DFT results

According to MACE-MPA-0 (machine-learned potential), hcp lutetium (+2% biaxial strain parallel to (0001)) has a mean atomic volume of 29.7 Å^3/atom. When unstrained Lu (P63/mmc) is measured, the volume is 29.50 Å³/atom (diffraction).